Compound, Symmetry, Case, Method, Remark, Result, experimental value
PbSn3O8, Cmmm, "(010) surface, 6.9 Å film", revPBE+D3(BJ), -, CBM depth below vacuum 7.1 eV, -
rock-salt KCl, -, -, r²SCAN, -, one-third of the trace of the high-frequency dielectric tensor 2.249; long-wavelength index of refraction (isotropic average) 1.500; extraordinary minus ordinary refractive index 0.000, "electronic permittivity 2.13 (rock-salt, square of optical refractive index), refractive index 1.4904 (sylvite, at 589.33 nm, in air)"
orthorhombic CoTe2, -, -, GGA-PBE, -, calculated band-gap energy 0.0 eV, "band gap 0 eV (a metal, no gap)"
Cd2SSe, R3m, "(11-20) surface, 4.2 Å film", GGA-PBEsol, -, surface energy per unit area 0.3 J/m^2, -
β-Co, -, "(111) surface, 10.0 Å film", LDA (VWN), -, magnetic moment per atom 1.6 Bohr magnetons per atom, -
spinel ZnGa2O4, -, -, GGA-PBE, -, calculated widest DOS gap near the Fermi level EF 2.291 eV; calculated electronic gap between occupied and empty levels 2.291 eV, -
SnSb2Te4, R-3m, "two-dimensional structure, 2 layers", HSE, -, ionization potential 4.9 eV, -
HfTaN2, P-6m2, "(11-20) surface, 9.0 Å film", r²SCAN, -, work function 4.2 eV, -
BiVP2Br2, Pm, "sheet, 2 layers", r²SCAN, doubtful, D(E) averaged from about 0.2 eV below to about 0.2 eV above EF 0.304 states/eV per atom; spin polarization around the Fermi energy 50.39 %, -
GaAl3O6, R3, -, r²SCAN, -, calculated widest DOS gap near the Fermi level EF 5.796 eV; calculated electronic gap between occupied and empty levels 5.796 eV, "GaAl3O6 (alloy, R-3c): band gap 7.88 eV (film, XPS energy-loss onset)"
C, -, "substitutional B impurity in a sheet, under +2% of biaxial strain in its plane, 5.56% B", DFT-LDA, doubtful, work function 5.6 eV, -
CaH2O2, -, two-dimensional structure, GGA-PBE, -, CBM depth below vacuum 1.2 eV, -
kotulskite (PdTe), P6_3/mmc, "neutral Pd self-interstitial, 32-atom cell", r²SCAN, -, D(E) averaged from about 0.4 eV below to about 0.4 eV above EF 0.483 states/eV per atom, -
monoclinic CrCl3, -, "two-dimensional structure, 2 layers", vdW-DF, doubtful, average electron effective mass 5.99 m₀, -
Ta2SSe3, P3m1, "Br substituting for Se (site 3 of 3), 1 in 12", r2SCAN+D3(BJ), -, "a 3.413 Å; cell length c 12.69 Å; doped-site bond distance d_avg, averaged over the 3 nearest neighbours 2.717 Å; volume change per atom 0.486 %", -
Al3InN4, P-43m, "neutral N self-interstitial, 32-atom cell", HSE06@PBE, doubtful, calculated widest DOS gap near the Fermi level EF 2.074 eV, -
PdAuSn8, C222, -, GGA-PBE, -, volume per atom 26 Å³/atom, -
HfO2, P42/nmc, -, PET-OMat-S+D3(BJ) (machine-learned potential), -, volume per atom 11 Å³/atom, HfO2 (P21/c): volume 11.53 Å³/atom (diffraction)
Ge7Sn, P3m1, "Ge-site P (site 6 of 7), 1 in 28", DFT-LDA, -, substitution energy E_sub 0.4 eV, -
Fe, Fm-3m, "(111) surface, 7.9 Å film", PET-MAD-S 1.6 (machine-learned potential), -, surface energy per unit area 2.9 J/m^2, "Fe (phase not stated): mean surface energy 2 J/m² (solid, at elevated temperature)"
Ge3SnSi2N8, P1, -, HSE06@PBE, -, calculated band-gap energy 3.2 eV, -
CdSnPAs, R3m, "(11-20) surface, 4.2 Å film", GGA-PBEsol, -, average nearest-neighbor distance 2.479 Å; vertical distance between the film's topmost and bottommost nuclei 2.866 Å; minimum distance between any two atoms 2.434 Å, -
CdZnCl4, C2/m, "two-dimensional structure, 1 layer", DFT-LDA, -, ionization potential 8.1 eV, -
monoclinic Cr5Te8, C2/m, "neutral Cr interstitial, 26-atom cell, Te-rich", DFT-LDA, doubtful: it includes the strain energy of another functional's geometry, E_form 0.9 eV, -